At the HSE06 hybrid DFT level, monoclinic HfO2 (P21/c) shows an a-axis lattice constant of 5.127 Å, a lattice constant b of 5.175 Å and a c of 5.301 Å. In experiments on it, a = 5.116, b = 5.172, c = 5.295 Å (on the paper's own axes).